(111)-oriented fcc Al surface
functional: r2SCAN
electron work function: 4.09 eV
expt.: work function = 4.25 eV (fcc, (111) face)

(201)-oriented Ir3Si2 surface in Pnma
functional: r2SCAN
electron work function: 5.16 eV